Computed values

Compound, Space group, Case, measured, Theory, Remark, Result
SiC, "P-4m2, #115", "+1% biaxial strain in the (001) plane, other dimensions held", -, GFN1-xTB (tight binding), -, mean density of states in a window of roughly ±0.2 eV centred on EF 0.357 states/eV per atom; strain-induced change in total energy 2.519 meV atom⁻¹; mean in-plane normal stress in the tension-positive convention 3.218 GPa
HfCo₄Zn₂Ge, "P4/mmm, #123", on the lattice of HfRu4Zn2Ge, -, r²SCAN, -, mean density of states in a window of roughly ±0.2 eV centred on EF 0.689 states/eV per atom; DOS spin polarization near EF -25.28 %; largest atomic spin magnetic moment 0.984 Bohr magnetons
Ag₃AlGa₂S₆, "P31c, #159", -, -, SG4, -, directional harmonic mean hole mass ⟨1/mh*⟩⁻¹ 0.576 mₑ
MoCo4Pt, F-43m, +1% biaxial strain in the (001) plane, -, PBEsol, -, "mean density of states in a window of roughly ±0.2 eV centred on EF 1.591 states/eV per atom; DOS spin polarization near EF -56.99 %; largest atomic spin magnetic moment 0.836 Bohr magnetons; magnetocrystalline anisotropy energy (MAE, easy axis positive) -0.011 meV atom⁻¹; MAE density (easy axis if positive) -0.147 MJ/m³; orbital part of the moment on the most strongly magnetic element 0.038 Bohr magnetons"
Fe₄CoNi₂, "Fmm2, #42", +3% biaxial strain in the (001) plane, -, PBEsol, -, net spin moment 1.9 Bohr magnetons per atom
HfSn₂Se₆, "C2/m, #12", -, -, HSE06, -, computed band-gap energy 0.9 eV
WPt5, P-62m, -, -, EAM (force field), -, bulk modulus K 229 GPa
Ni₈Zn, "I4/mmm, #139", -, -, SCAN+rVV10, -, mean density of states in a window of roughly ±0.2 eV centred on EF 1.054 states/eV per atom; DOS spin polarization near EF -68.02 %; largest atomic spin magnetic moment 0.638 Bohr magnetons
SrMgAl₃, "I-4m2, #119", -, -, r²SCAN, -, lowest q = 0 optical phonon frequency ν_opt (minus sign if imaginary) 119.4 cm-1
Hg₃Zn₃Se₄Te₂, "P3m1, #156", -, -, TM, doubtful: it includes the strain energy of another functional's geometry, enthalpy of formation -0.3 eV atom⁻¹
NaBaVF6, P312, -0.5% biaxial strain in the (0001) plane, -, TASK, -, net spin moment 0.2 Bohr magnetons per atom
Y3PS2, C2/c, -, -, optB88-vdW, doubtful: it includes the strain energy of another functional's geometry, relative energy E_rel (reference: Immm ordering) 0.054 meV atom⁻¹
MgCu2SiS4, Pmn21, -, "volume 18.83 Å³/atom (293 K, diffraction)", r²SCAN, -, mean atomic volume 19 Å³ per atom
ZrMo2Se8, P-3m1, -, -, rev-vdW-DF2, doubtful: the cell is unstable against strain in DFT, elastic stiffness constant C11 29.81 GPa; elastic stiffness constant C12 77.05 GPa; elastic stiffness constant C13 17.39 GPa; elastic stiffness constant C33 22.13 GPa; elastic stiffness constant C44 -7.80 GPa
IrPd5Si3, I-4m2, -, -, HSE06, -, bulk modulus K 190 GPa
ZnN₆, "C2, #5", -, -, LDA, doubtful, effective mass of electrons 1.43 mₑ
γ′-TiCo₃, -, +1.5% uniaxial strain along [111], unstrained TiCo3 (Pm-3m): volume 11.38 Å³/atom (diffraction), r²SCAN, doubtful, mean atomic volume 12 Å³ per atom
MgLuAg₂, "P4/mmm, #123", -, -, HSE06, -, mean atomic volume 21 Å³ per atom
ordered Cd₀.₂₅Hg₀.₂₅Zn₀.₅Se₀.₁₂₅S₀.₈₇₅, "Pm, #6", +3% shear strain between [010] and [001], -, PBEsol, -, directional harmonic mean hole mass ⟨1/mh*⟩⁻¹ 0.250 mₑ; strain-induced change in total energy 1.083 meV atom⁻¹; shear stress component 0.511 GPa
Y₃PbC, "Pm-3m, #221", +1.6% biaxial strain in the (110) plane, -, LDA, -, computed band-gap energy 0.0 eV
InGa₂P₂Sb, "Imm2, #44", +1.5% biaxial strain in the (010) plane, -, PET-OMAD-S (machine-learned potential), -, mean atomic volume 25 Å³ per atom
V2MoTe6, C2/m, +1.5% uniaxial strain along [100], -, rMS-RPBEl, -, mean density of states in a window of roughly ±0.2 eV centred on EF 0.362 states/eV per atom
Co₄FePtNi₁₂, "P-1, #2", -1% uniaxial strain along [100], -, MACE-MPA-0 (machine-learned potential), -, mean atomic volume 11 Å³ per atom
CrAu₃, "Pm-3m, #221", spins up-up-down, -, MS0, -, mean density of states in a window of roughly ±0.4 eV centred on EF 0.404 states/eV per atom; DOS spin polarization near EF 2.86 %; largest atomic spin magnetic moment 3.868 Bohr magnetons; ΔE relative to the FM-initialised state 33.54 meV per Cr atom
In₄Sn₃PbTe₄, "Pm, #6", -, -, HISS, -, computed Eg^dir 0.322 eV
Sc5HfLi4, P4/mmm, -, -, r²SCAN, -, bulk modulus K 38 GPa
Ta₃Ru₃Ga₂, "R3m, #160", -, -, PET-MAD-S 1.6 (machine-learned potential), -, "elastic stiffness constant C44 69.31 GPa; ν_VRH 0.347; speed of sound (longitudinal, polycrystalline) 4.740 km s⁻¹; vt (polycrystal) 2.295 km s⁻¹; θD^el 308.2 K"
Ta₂IrNi₈, "C2/m, #12", +0.75% biaxial strain in the (001) plane, -, r²SCAN, -, mean atomic volume 12 Å³ per atom
LaZnGe, "P6₃/mmc, #194", on the lattice of CaZnGe, -, OFR2, -, mean density of states in a window of roughly ±0.2 eV centred on EF 0.803 states/eV per atom
AlInSe₃, "R3m, #160", -, -, SG4, doubtful: it includes the strain energy of another functional's geometry, enthalpy of formation -0.6 eV atom⁻¹
Al8C2S7O, Cm, "+1.5% biaxial strain in the (010) plane, other dimensions held", -, MACE-MPA-0 (machine-learned potential), -, strain-induced change in total energy 3.627 meV atom⁻¹; mean in-plane normal stress in the tension-positive convention 1.976 GPa
Sr2ZrTiO6, Fm-3m, -, -, PBEsol, -, effective mass of electrons 0.57 mₑ